First-principles data

When CaHOF (R3m, rhombohedral) (+1.6% biaxial strain in the (0001) plane) is calculated with DD-r2SCANH, the theoretical direct band gap is 9.568 eV.
We ran HSE06 hybrid DFT on CaGeAs2O8 (C2/m, monoclinic) and found that its theoretical direct band gap is 4.895 eV.
We ran PBE0 on rock-salt calcium monotelluride (Fm-3m, cubic) (+1.5% biaxial strain in the (110) plane) and found that its theoretical direct band gap is 4.172 eV.
We ran r2SCAN meta-GGA on Sc2InGaN4 (P3m1) and found that its theoretical direct band gap is 1.741 eV.
When Y6WO12 (R-3) (+2.4% uniaxial strain along [0001], other dimensions held) is calculated with HSE06 hybrid DFT, the theoretical direct band gap is 4.811 eV, the elastic strain energy is 6.067 meV atom⁻¹ and the uniaxial stress σ (positive in tension) is 5.774 GPa.
When ZnCd2CaSe4 (R3m, rhombohedral) (at 1 GPa) is calculated with rev-vdW-DF2, the theoretical direct band gap is 0.719 eV.
We ran HSE06+D3(BJ) on Sn2ZrS5Se (P3m1, trigonal) and found that its theoretical direct band gap is 1.840 eV, its directionally averaged hole effective mass (harmonic mean) is 0.630 m_e, its isotropic shear modulus μ (Hill approximation) is 28.23 GPa, its Young's modulus (Voigt–Reuss–Hill average) is 69.60 GPa, its C11 is 143.7 GPa and its C12 is 34.67 GPa.
Experiment gives SrTe (Fm-3m) a smallest direct gap of 3.6 eV (optical spectroscopy). When CsCl-type strontium monotelluride (Pm-3m, cubic) is calculated with vdW-DF3-opt2, the theoretical direct band gap is 0.355 eV.
We ran evGW0@r2SCAN on Al5InP4As2 (P3m1, trigonal) and found that its theoretical direct band gap is 2.284 eV.
When Tl2PdF6 (Fm-3m, cubic) is calculated with DD-RSH-CAM, the theoretical direct band gap is 4.787 eV.
When ZnHg2Mg2Te5 (R3m, rhombohedral) is calculated with DD-r2SCANH, the theoretical direct band gap is 1.271 eV.
When HfSeTe (P3m1, trigonal) (+3% biaxial strain in the (0001) plane) is calculated with HSE06+D3(BJ), the theoretical direct band gap is 1.402 eV, the elastic strain energy is 16.12 meV atom⁻¹ and the half-trace of the in-plane stress tensor (compression negative) is 3.325 GPa.
We ran evGW0@r2SCAN on Na3In3SeS5 (P31m) (at 1 GPa) and found that its theoretical direct band gap is 3.343 eV.
When In2S3 (β, I41/amd) is measured, the smallest direct gap is 2.0 eV (300 K, optical). We ran r2SCAN0 on indium sulphide (C2/m, monoclinic) and found that its theoretical direct band gap is 2.785 eV.
Experimentally, GeO2 (rutile, P42/mnm) has a band gap of 4.6 eV (single crystal, spectroscopic ellipsometry). We ran r2SCAN50+SOC on α-cristobalite GeO2 (P41212) and found that its theoretical direct band gap is 9.524 eV.
We ran r2SCANh on B5N2P2As (Imm2, orthorhombic) and found that its theoretical direct band gap is 1.661 eV.